First-principles data

Ba2GdInSe5 (barium gadolinium indium selenide) (#36) by vdW-DF-cx (remark: in its own antiferromagnetic order) => net magnetic moment 0.0 μB/atom
tetragonal V5Si3 by revTPSS => net magnetic moment 0.0 μB/atom
NaI (Fm-3m) by rev-vdW-DF2 => theoretical band gap 3.6 eV; vs experiment: band gap = 5.9 eV (300 K, Tl-activated scintillator)
BaFeSi4O10 (P4/ncc) by B3LYP => volume 15 Å³/atom; vs experiment: volume = 14.19 Å³/atom (diffraction)
rock salt EuSe (#225) by DFT-PBE => bulk modulus 43 GPa; vs experiment: bulk modulus = 53 GPa (cubic)
antifluorite Be2B by r2SCAN+D3 => volume 8 Å³/atom; vs experiment: volume = 8.49 Å³/atom (diffraction)
chalcopyrite AgGaS2 (I-42d) by DFT-PBEsol (remark: the highest of several in any direction) => LO phonon at Γ 380 cm⁻¹
rock salt VN by AM05 => formation energy -1.1 eV/atom; vs experiment: formation enthalpy = -217.2 kJ/mol (298 K)
orthorhombic EuF3 by optB86b-vdW => net magnetic moment 1.5 μB/atom
uvarovite (Ca3Cr2Si3O12) by PBE+U (remark: in its own antiferromagnetic order) => net magnetic moment 0.0 μB/atom
RbFeMo2O8 (rubidium iron molybdenum oxide) (#164) by revPBE => formation energy -1.8 eV/atom
PtS (platinum sulfide) (#131), using the r²SCAN-relaxed structure by LC-ωPBE => theoretical band gap 6.4 eV; vs experiment: optical gap = 0.8 eV (300 K, direct)
Bi3FeMo2O12 (bismuth iron molybdenum oxide) (#15) by DFT-r2SCAN => formation energy -1.8 eV/atom
defect chalcopyrite HgIn2Te4 by vdW-DF-cx => volume 35 Å³/atom; vs experiment: volume = 33.81 Å³/atom (diffraction)
CaFeSi2O6 hedenbergite by revPBE+D3 => electronic permittivity 21.3
KAsSe2 (#9) by HSE06+D3 => formation energy -0.7 eV/atom
intermetallic Ru3Sn7 (#229) by DFT-PBE => lattice constant a 9.473 Å; vs experiment: a = 9.35 Å (D8f)
α-SnO (P4/nmm) by BEEF-vdW => volume 20 Å³/atom; vs experiment: volume = 17.48 Å³/atom (diffraction)
Ni3(BO3)2 (Pnnm) by r2SCAN+rVV10 => volume 9 Å³/atom; vs experiment: volume = 9.07 Å³/atom (diffraction)
AlB2-type TiB2 (P6/mmm) by MS2 => formation energy -1.1 eV/atom; vs experiment: formation enthalpy = -77.4 kcal/mol (298 K, oxygen bomb calorimetry)
BaNd2Ti3O10 (P21/m) by HSEsol (remark: it relaxed far from the starting structure) => formation energy -3.5 eV/atom
InAs (indium arsenide) by rev-vdW-DF2 => isotropic shear modulus 25.0 GPa, isotropic Young's modulus 64.4 GPa, isotropic Poisson's ratio 0.289, elastic constant C11 72.3 GPa, elastic constant C12 40.0 GPa, elastic constant C13 40.0 GPa; vs experiment: shear modulus = 28 GPa, Young's modulus = 74 GPa, Poisson's ratio = 0.282 (isotropic average of measured elastic constants), C11 = 83.3 GPa, C12 = 45.26 GPa (zinc blende, 300 K)
Ba3MgTa2O9 (P-3m1), on the r2SCAN structure by G0W0@r2SCAN => theoretical band gap 5.5 eV
HfAg (P4/nmm) by MS2 => formation energy -0.1 eV/atom
rutile-type NiF2 by RPBE => isotropic shear modulus 38.7 GPa, isotropic Young's modulus 102 GPa, isotropic Poisson's ratio 0.313, elastic constant C11 113 GPa, elastic constant C12 75.4 GPa, elastic constant C13 67.9 GPa; vs experiment: shear modulus = 45.9 GPa, Poisson's ratio = 0.331 (rutile, 300 K, Hill average from single-crystal elastic constants, ultrasonic pulse), C11 = 145 GPa (300 K, ultrasonic pulse superposition), C12 = 110.4 GPa (300 K, ultrasonic pulse superposition), C13 = 90.9 GPa (300 K, ultrasonic pulse superposition)
intermetallic Zr2Ga (#140) by r2SCAN+D3 => lattice constant a 6.660 Å, lattice constant c 5.416 Å; vs experiment: a = 6.708, c = 5.437 Å (diffraction)
Na2SO4-V, using the r²SCAN-relaxed structure by G0W0@r2SCAN => theoretical band gap 9.2 eV
NdAlO3 (R-3c) by r2SCANh => static dielectric constant 23; vs experiment: static permittivity = 22 (powder, microwave permittivity)
Ca2N (calcium nitride) (#166) by BEEF-vdW => bulk modulus 35 GPa; vs experiment: bulk modulus = 48.9 GPa (powder, synchrotron XRD in a diamond anvil cell without pressure medium)
CrSb2 (chromium antimonide) (#58) by r2SCANh => spin moment of Cr 3.35 μB; vs experiment: ordered moment = 1.9 μB (orthorhombic marcasite, for Cr, neutron diffraction)
Ca12Al14O33 (calcium aluminum oxide) (#82) by DFT-HSE06 (remark: without LO-TO splitting) => highest zone-center phonon frequency 933 cm-1
LiF (lithium fluoride) by revPBE => electronic permittivity 2.01; vs experiment: electronic permittivity = 1.9 (from n squared)